DFT results

trigonal Be10Ta2C7 in P-3m1, no. 164 / r2SCAN+rVV10 / average volume per atom: 7.7 Å³ per atom
KLaPdO3 in C2/m / DFT (PBE) / average volume per atom: 16.6 Å³ per atom; vs observed: volume = 15.97 Å³/atom (294 K, diffraction)
tetragonal Pt2GdSi2 in P4/nmm, no. 129 / r2SCAN+rVV10 / average volume per atom: 17.2 Å³ per atom; vs observed: volume = 17.17 Å³/atom (diffraction)
triclinic Be2HBO3F2 in P1, no. 1 / HSE06 hybrid DFT / average volume per atom: 10.3 Å³ per atom
cubic MnNiF6 in Fm-3m, no. 225 / DFT (PBE) / average volume per atom: 13.8 Å³ per atom
orthorhombic Cu2CaSiS4 in Pmn21, no. 31 / r2SCAN meta-GGA / average volume per atom: 19.9 Å³ per atom
monoclinic Li2SO4·H2O in P21, no. 4 / DFT (PBE) / average volume per atom: 10.8 Å³ per atom; vs observed: volume = 10.33 Å³/atom (diffraction)
rhombohedral Mn3Cl2 in R-3m, no. 166 / r2SCAN+rVV10 / average volume per atom: 19.4 Å³ per atom
RhAu2Zn2 in I4/mmm / r2SCAN meta-GGA / average volume per atom: 15.0 Å³ per atom
tetragonal Ni3BeS4 in P-4m2, no. 115 / r2SCAN meta-GGA / average volume per atom: 15.4 Å³ per atom
monoclinic CsRu2O6H in Cc, no. 9 / r2SCAN meta-GGA / average volume per atom: 13.5 Å³ per atom
cubic GaLu3N in Pm-3m, no. 221 / r2SCAN meta-GGA / average volume per atom: 19.2 Å³ per atom
monoclinic nickel metaborate in C2/c, no. 15 / r2SCAN+U / average volume per atom: 7.7 Å³ per atom
orthorhombic IrBiS in Pca21, no. 29, ISPIN = 1 / r2SCAN+rVV10 / average volume per atom: 19.6 Å³ per atom
trigonal NbHfLuO6 in P312, no. 149 / r2SCAN meta-GGA / average volume per atom: 12.8 Å³ per atom
monoclinic Pd2Rb5Cl9 in P2/m, no. 10 / r2SCAN+rVV10 / average volume per atom: 31.6 Å³ per atom
Sr2CoO2(CO3) in Ima2 / r2SCAN meta-GGA / average volume per atom: 12.8 Å³ per atom
rhombohedral CuLa2I2 in R-3m, no. 166 / r2SCAN+D3 / average volume per atom: 35.7 Å³ per atom
triclinic Cr2MnLi3O6 in P-1, no. 2 / r2SCAN+U / average volume per atom: 8.9 Å³ per atom
Li2CdRe2N6 in R3 / DFT (PBE) / average volume per atom: 11.7 Å³ per atom
Ni3Sn4 in C2/m / r2SCAN meta-GGA / average volume per atom: 17.7 Å³ per atom; vs observed: volume = 17.86 Å³/atom (diffraction)
monoclinic Ni2Li3O5 in C2, no. 5 / r2SCAN+U / average volume per atom: 8.1 Å³ per atom
cubic Ni3MnC in Pm-3m, no. 221 / r2SCAN meta-GGA / average volume per atom: 10.7 Å³ per atom
LaMgGa in Imma, no spin / r2SCAN meta-GGA / average volume per atom: 24.0 Å³ per atom; vs observed: LaMgGa (P-62m): volume = 25.56 Å³/atom (diffraction)